In experiments on BaAl2Si2O8 (P21/c), the volume is 14.35 Å³/atom (diffraction). Within r²SCAN, BaAl2Si2O8 in C2/c is found to have a cell volume per atom of 14.2 Å³/atom.

Within r²SCAN, Rb4KF5 in I4/m is found to have a cell volume per atom of 21.7 Å³/atom.

Ca6Sb3P in P21/c was studied in r²SCAN+rVV10, where its cell volume per atom equals 32.7 Å³/atom.

Within r²SCAN, CuO$_{6}$Rh$_{3}$ in Cmmm, No. 65 is found to have a cell volume per atom of 10.9 Å³/atom.

Within r²SCAN, Ni3Zn in Pmmn is found to have a cell volume per atom of 11.0 Å³/atom.

Within r²SCAN, Ag$_{4}$GaZn$_{2}$ in Cmmm, No. 65 is found to have a cell volume per atom of 17.0 Å³/atom.

Ba$_{2}$Mn$_{2}$O$_{13}$PSi$_{2}$Ti in P-1, No. 2 was studied in r²SCAN+U, where its cell volume per atom equals 13.3 Å³/atom.

Pd8AgAs2 in Cm was studied in r²SCAN, where its cell volume per atom equals 15.7 Å³/atom.

AlCa$_{4}$N in Cmcm, No. 63 was studied in r²SCAN+rVV10, where its cell volume per atom equals 25.9 Å³/atom.

Fr$_{2}$NbO$_{4}$Tl in I-4, No. 82 was studied in r²SCAN, where its cell volume per atom equals 25.1 Å³/atom.

In$_{2}$La$_{5}$Si$_{2}$ in Cmce, No. 64 was studied in r²SCAN, where its cell volume per atom equals 30.4 Å³/atom.

CoIr$_{2}$ in Cm, No. 8 was studied in r²SCAN, where its cell volume per atom equals 13.4 Å³/atom.

Within r²SCAN+U+rVV10, Br$_{8}$RbTi$_{2}$ in P-1, No. 2 is found to have a cell volume per atom of 34.0 Å³/atom.

Fe$_{2}$Mg$_{2}$Y$_{5}$ in Cmce, No. 64 was studied in r²SCAN, where its cell volume per atom equals 26.4 Å³/atom.

GdIO$_{4}$W in C2/m, No. 12 was studied in r²SCAN, where its cell volume per atom equals 19.4 Å³/atom.

marsturite (CaHMn$_{3}$NaO$_{15}$Si$_{5}$) was studied in r²SCAN+U, where its cell volume per atom equals 11.2 Å³/atom.